Computed values

GGA-PBE predicts that the (11-20) surface of CoNiSi4 (R-3m) (5.7 Å film) has a vacuum work function of 4.87 eV.

LDA predicts that cubic NbC (0 0 1) (film thickness 6.7 Å) has a vacuum work function of 3.86 eV. In experiments on NbC (Fm-3m), the work function is 3.8 eV.

GGA-PBE predicts that ordered NiGe0.5Si0.5 (0 1 0) (P2_1/m, monoclinic) (film thickness 5.1 Å) has a vacuum work function of 4.53 eV.

rVV10 gives a freestanding sheet of Td-WTe2 (2 monolayers) a vacuum work function of 4.54 eV. In the lab, WTe2 (Pmn21) shows a work function of 4.9 eV ((001) face, laser ARPES).

GGA-PBEsol gives a freestanding sheet of WTiSe4 a vacuum work function of 5.51 eV.

LDA gives the (001) surface of FePdSi2 (P21) (18.7 Å film) (remark: doubtful) a vacuum work function of 4.81 eV.

GGA-PBE gives Be (11-20) (P6_3/mmc, hexagonal) (film thickness 6.8 Å) a vacuum work function of 4.01 eV. Experimentally, Be (P63/mmc) has a work function of 4.98 eV.

GGA-PBEsol gives a (110) film of SnSe (about 11 Å thick, with Te for the outermost Se) (remark: doubtful: the k-mesh, or the interpolation on it, may be too coarse) a vacuum work function of 4.29 eV.

vdW-DF2 predicts that NaTl (1 1 0) (Pm-3m, cubic) (film thickness 16.3 Å) has a vacuum work function of 2.51 eV.

optB86b-vdW gives the (10-10) surface of ScInN2 (R-3m) (5.6 Å film) a vacuum work function of 4.78 eV.

GGA-PBE gives a (001) film of AlAs (about 8 Å thick, with Ga for the outermost Al) a vacuum work function of 4.72 eV.

GGA-PBE predicts that TiCuAl2 (1 0 0) (Pmn2_1, orthorhombic) (film thickness 6.2 Å) has a vacuum work function of 4.37 eV.